First-principles data

Formula	Space group	Method	Cell volume per atom [Å3/atom]	measured
KVO3	Pbcm	PBE+U	17	volume 15.87 Å³/atom (diffraction)
B11 AgZr	P4/nmm, tetragonal	PBEsol	19	volume 19.85 Å³/atom (diffraction)
chalcopyrite manganese germanium phosphide	-	AM05	19	-
CrB-type niobium monoboride	-	r2SCANh	11	volume 11.39 Å³/atom (diffraction)